DFT results

## ordered Hf<sub>0.75</sub>Zr<sub>0.25</sub>N (space group No. 221)
r²SCAN results
D<sub>calc</sub>: 12.19 g/cm^3
average distance from each atom to its closest neighbor: 2.265 Å
cell length a: 4.531 Å
mean bond length between the Zr site and its 6 nearest neighbours: 2.265 Å

## 3C-AlN
HSE03 results
calculated E<sub>g</sub> (direct): 5.076 eV
measured: AlN (F-43m): smallest direct gap 5.93 eV (film, spectroscopic ellipsometry)

## CdZn<sub>5</sub>O<sub>6</sub> (space group No. 156)
PET-OMat-S (machine-learned potential) results
volume per atom: 13.1 Å3/atom

## Mg<sub>2</sub>SnGeO<sub>6</sub> (space group No. 146)
PBE results
D<sub>calc</sub>: 5.226 g/cm^3
average distance from each atom to its closest neighbor: 1.976 Å
cell length a: 5.180 Å
c: 13.79 Å
mean bond length between the Mg site and its 3 nearest neighbours: 2.049 Å

## ZrPtSe<sub>4</sub>, two-dimensional crystal
PBEsol results
electron affinity: 4.91 eV

## alpha-cristobalite SiO<sub>2</sub>, +1.5% biaxial strain in the (001) plane
PET-OMAD-S (machine-learned potential) results
volume per atom: 15.4 Å3/atom
measured: unstrained SiO2 (P41212): volume 14.27 Å³/atom (296 K, diffraction)

## CrNbS<sub>2</sub>Se<sub>2</sub> (space group No. 10), +2.4% uniaxial strain along [010], other dimensions held
vdW-DF2 results
D(E) averaged from about 0.2 eV below to about 0.2 eV above E<sub>F</sub>: 0.375 states/eV per atom
DOS spin polarization near E<sub>F</sub>: 23.31 %
highest spin magnetic moment among all atomic sites: 2.719 μB

## ordered GeS<sub>0.6</sub>Se<sub>0.4</sub> (space group No. 44)
PBE results
reciprocal of the direction-averaged inverse hole effective mass: 0.131 m0

## TaSiC<sub>2</sub> (space group No. 25)
revPBE results
remark: doubtful: it includes the strain energy of another functional's geometry
formation energy from the elements: 0.45 eV/atom

## ZrTi<sub>2</sub>N<sub>3</sub> (space group No. 164), on the lattice of ZrV2N3
RPBE results
D(E) averaged from about 0.2 eV below to about 0.2 eV above E<sub>F</sub>: 0.334 states/eV per atom

## Cd2HgS2Se (space group P3m1), -0.8% biaxial strain in the (0001) plane
PBE results
cell length a: 4.229 Å
c: 10.54 Å
D<sub>calc</sub>: 5.784 g/cm^3
average distance from each atom to its closest neighbor: 2.589 Å
d<sub>min</sub>(S–first shell): 2.568 Å
maximum distance from S to its first-shell neighbors: 2.582 Å

## CsCNO (space group No. 62)
PBEsol results
reciprocal of the direction-averaged inverse hole effective mass: 3.175 m0